SmNi4P2 (Pnnm): calculated and measured properties

Volume. In the lab it is 13.60 Å³/atom (diffraction). Calculations give 12.59 Å³/atom with DFT-LDA.